DFT results

Q: What does vdW-DF-cx give for GeSn (F-43m)?
A: The shear modulus (VRH average) is 30.25 GPa, the Hill Young's modulus E_H is 75.94 GPa, the C11 is 80.55 GPa and the C44 is 37.85 GPa.

Q: What does PET-OMat-S (machine-learned potential) give for BGaInN4Sc (P2/m)?
A: The shear modulus (VRH average) is 41.53 GPa and the Hill Young's modulus E_H is 110.8 GPa.

Q: What does PET-OMat-S (machine-learned potential) give for AlGaInN3 (Cm)?
A: The shear modulus (VRH average) is 87.72 GPa and the Hill Young's modulus E_H is 221.4 GPa.

Q: What does GGA-PBE give for rutile (titanium dioxide)?
A: The shear modulus (VRH average) is 109.0 GPa, the Hill Young's modulus E_H is 278.4 GPa, the C11 is 257.9 GPa, the C12 is 169.1 GPa and the C13 is 147.0 GPa.
Measurements on it find a shear modulus of 108.1 GPa (rutile), a Young's modulus of 283 GPa (rutile, ceramic), a C11 of 273 GPa (rutile, single crystal, 293 K), a C12 of 178 GPa (rutile, single crystal, 298 K, adiabatic) and a C13 of 147 GPa (single crystal, 300 K).

Q: What does PET-OMAD-S (machine-learned potential) give for GaInN3Y (Cm)?
A: The shear modulus (VRH average) is 46.38 GPa and the Hill Young's modulus E_H is 125.2 GPa.

Q: What does PET-MAD-S 1.6 (machine-learned potential) give for Hf4N5Zr (R-3m)?
A: The shear modulus (VRH average) is 130.7 GPa, the Hill Young's modulus E_H is 328.2 GPa, the C11 is 387.8 GPa, the C12 is 120.1 GPa, the C13 is 163.1 GPa and the C33 is 344.9 GPa.

Task: estimate the MACE-MPA-0 (machine-learned potential) result for Ge3Ni4Si (I4mm).
Answer: shear modulus (VRH average) 42.84 GPa, Hill Young's modulus E_H 116.7 GPa, C11 217.7 GPa, C12 72.07 GPa, C13 98.31 GPa and C33 336.8 GPa

Task: estimate the PET-OMat-S (machine-learned potential) result for CrSnO3 (R3) (remark: not the ground state).
Answer: shear modulus (VRH average) 66.34 GPa, Hill Young's modulus E_H 172.4 GPa, ν (Hill average) 0.300, aggregate compressional wave velocity V_P 6.217 km s⁻¹, aggregate shear-wave velocity V_S 3.325 km s⁻¹ and Debye temperature Θ_D from the average sound velocity 481.6 K